At the PET-MAD-S 1.6 (machine-learned potential) level, Cd2SSe (P3m1) shows a mean atomic volume of 27.0 Å3/atom.
At the PBEsol+DMFT level, rhombohedral BiFeO3 (R3c) (+1% biaxial strain in the (11-20) plane) shows a maximum long-time d-shell magnetic moment in the paramagnetic phase of 4.691 μB and an instantaneous d-shell moment (maximum over sites) of 4.719 μB.
At the DFT-PBEsol level, PuRb2O2Cl4 (No. 12) shows a largest local spin magnetic moment μ_spin of 1.631 μB.
According to PBEsol+D3, Kr (No. 225) (6 GPa) has a mean atomic volume of 29.2 Å3/atom.
According to DFT-PBEsol, LaMn7O12 (Im-3) (at 8 GPa) has a mean atomic volume of 9.6 Å3/atom.
At the HSE12s level, ordered Mg0.75Hg0.25S0.75Se0.25 (No. 38) (at the lattice parameters of Cd3HgS3Se) shows a CBM effective mass of 0.21 mₑ.
According to DFT-PBEsol, Al7NiRh2Ir4 (No. 12) has a mean atomic volume of 13.1 Å3/atom.
At the RPA@PBEsol level, CrTi2NbN4 (I-4m2) (remark: doubtful: it includes the strain energy of another functional's geometry) shows a ΔHf of -1.24 eV atom⁻¹.
According to DFT (LDA), PbS (Amm2) (remark: doubtful: the gap is so narrow that the bands may be crossed or inverted) has a theoretical band gap of 0.10 eV. Measurements on PbS (Fm-3m) find a band gap of 0.39 eV (300 K).
At the DFT (r2SCAN) level, tetragonal WSrO4 (+1.5% axial strain in the [110] direction) shows a strain energy of 0.998 meV atom⁻¹ and a σ (uniaxial, tension positive) of 1.481 GPa.
According to DFT (LDA), anti-CdCl2-type Cs2O (biaxially strained by +3% in the (0001) plane, cell otherwise fixed) has a lowest zone-center optical phonon frequency (negative if imaginary) of 53.23 cm⁻¹.
According to DFT-PBEsol, AlTi3Mn2S8 (No. 166) has a near-Fermi-level density of states (DOS, window half-width ≈ 0.4 eV) of 0.578 states/eV per atom, a spin polarization around the Fermi energy of -33.81 % and a largest local spin magnetic moment μ_spin of 3.776 μB.
At the SevenNet-l3i5 (machine-learned potential) level, Ru4MoHf5 (No. 123) shows a mean atomic volume of 17.4 Å3/atom.
According to HISS, ordered Sr0.2Ca0.8Ag (No. 123) (+1% (001) biaxial strain) has a near-Fermi-level density of states (DOS, window half-width ≈ 0.2 eV) of 0.582 states/eV per atom.
At the DFT (LDA) level, Rh4NiCu (P3m1) shows a ΔHf of 0.10 eV atom⁻¹.
At the SCAN+rVV10 level, In3GaSbAs3 (R3m) (at 4 GPa) (remark: doubtful: the gap is so narrow that the bands may be crossed or inverted) shows a theoretical band gap of 0.11 eV.
At the optB88-vdW level, PtP (No. 166) shows a near-Fermi-level density of states (DOS, window half-width ≈ 0.2 eV) of 0.517 states/eV per atom and a ⟨vF⟩ of 6.358 10⁵ m/s.
According to hybrid DFT (HSE06), AlIn5Sb6 (No. 21) has a theoretical band gap of 0.55 eV.
According to PET-MAD-S 1.6+D3(BJ) (machine-learned potential), In2Zn2S2Se3 (No. 164) has a ΔHf of -0.70 eV atom⁻¹.
At the DFT-PBEsol level, IrNa2F6 (No. 162) (15 GPa) shows a near-Fermi-level density of states (DOS, window half-width ≈ 0.2 eV) of 0.745 states/eV per atom, a spin polarization around the Fermi energy of -98.77 % and a largest local spin magnetic moment μ_spin of 0.474 μB.
According to rVV10, Cu2TeI6 (No. 148) has a mean atomic volume of 35.8 Å3/atom.
According to BEEF-vdW, AgZrGe2 (No. 129) has a ΔHf of -0.33 eV atom⁻¹.
At the GW (G0W0@r²SCAN) level, ZnTe (No. 181) (-3.6% (11-20) biaxial strain) shows a theoretical band gap of 1.31 eV. As measured, unstrained ZnTe (zinc blende, F-43m) has a band gap of 2.25 eV.
According to DFT (r2SCAN), wurtzite MgTe (P63mc) (-4.5% uniaxial strain along [11-20]) has a mean atomic volume of 33.1 Å3/atom. In experiments on unstrained MgTe (P63mc), the volume is 33.00 Å³/atom (diffraction).